Compound & Space group & Theory & Result & experiment \\
\hline
lithium tetramolybdate & C2, No. 5 & DFT (PBE) & volume per atom 32.9 Å³ per atom & Li2Mo4O13 (P21): volume 13.11 Å³/atom (153 K, diffraction) \\
Tl$_{3}$PaTe$_{4}$ & I$\bar{4}$3m, No. 217 & r2SCAN+rVV10 & volume per atom 35.4 Å³ per atom & - \\
LuCr$_{2}$Ge$_{2}$ & I4/mmm, No. 139 & DFT (r2SCAN) & maximum atomic magnetic moment μ$_{max}$ 3.02 Bohr magnetons; saturation magnetic polarisation J$_{s}$ 0.00 T; abs(P(E$_{F}$)) 0.0 %; energy of the lowest non-ferromagnetic order relative to the ferromagnetic state -306 meV per magnetic atom & - \\
Li$_{10}$Mn$_{8}$Ni$_{9}$Ge$_{9}$ & I$\bar{4}$m2, No. 119 & DFT (r2SCAN) & maximum atomic magnetic moment μ$_{max}$ 3.70 Bohr magnetons; saturation magnetic polarisation J$_{s}$ 0.81 T; abs(P(E$_{F}$)) 23 %; energy of the lowest non-ferromagnetic order relative to the ferromagnetic state 133 meV per magnetic atom & - \\
SmSn4Sb3Te2 & R-3m & DFT (r2SCAN) & E$_{f}$ -0.39 eV/atom & - \\
Rb$_{2}$KCuCl$_{6}$ & P2$_{1}$/c, No. 14 & r2SCAN+rVV10 & calculated density 2.87 g/cc; E$_{hull}$ (compound itself excluded from the hull) 45 meV/atom; cohesive energy E$_{c}$ 3.09 eV/atom & - \\
Cr3SeCl7 & P3m1 & r2SCAN+rVV10 & calculated density 3.31 g/cc; E$_{hull}$ (compound itself excluded from the hull) 10 meV/atom; cohesive energy E$_{c}$ 3.57 eV/atom & - \\
sodium manganese(III) oxide & P2$_{1}$/c, No. 14 & DFT (r2SCAN) & calculated density 4.33 g/cc; E$_{hull}$ (compound itself excluded from the hull) 40 meV/atom; cohesive energy E$_{c}$ 4.53 eV/atom & NaMnO2 (β, Pmmn): density 4.2 g/cm³ \\
Na$_{4}$HgAs$_{2}$ & R$\bar{3}$m, No. 166 & r2SCAN+rVV10 & E$_{f}$ -0.49 eV/atom & - \\
Sr$_{2}$ZrReO$_{6}$ & Pmc2$_{1}$, No. 26 & DFT (r2SCAN) & calculated density 6.92 g/cc; cohesive energy E$_{c}$ 6.33 eV/atom & - \\
FeO & Cccm & r2SCAN+U & calculated density 4.87 g/cc; E$_{hull}$ (compound itself excluded from the hull) 78 meV/atom & FeO (cubic, Fm-3m): density 5700 kg/m³ (298 K) \\
Li$_{2}$Mn$_{3}$SbO$_{8}$ & C2/m, No. 12 & r2SCAN+U & calculated density 4.63 g/cc & - \\
Fe$_{6}$C & C2/m, No. 12 & DFT (r2SCAN) & magnetic moment 2.14 μ_B/atom & - \\
Mg$_{2}$CdAs$_{2}$ & Pm, No. 6 & r2SCAN+rVV10 & E$_{f}$ -0.53 eV/atom & - \\
LiBe(SO$_{4}$)F & C222$_{1}$, No. 20 & the Bethe-Salpeter equation (on r2SCAN's bands) & BSE binding energy of the lowest singlet exciton 1.963 eV; energy of the first bright exciton relative to the lowest singlet exciton 1047 meV; total oscillator strength per unit volume of the lowest-energy bright exciton 0.12 per nm³; f$_{osc}$ (first bright exciton, optimal polarization) 0.4 per nm³; exciton singlet–triplet splitting 462.9 meV & - \\
K$_{2}$HgIn$_{2}$O$_{5}$ & P$\bar{1}$, No. 2 & hybrid DFT (HSE06) & computed direct gap E$_{g}$^dir 3.10 eV & - \\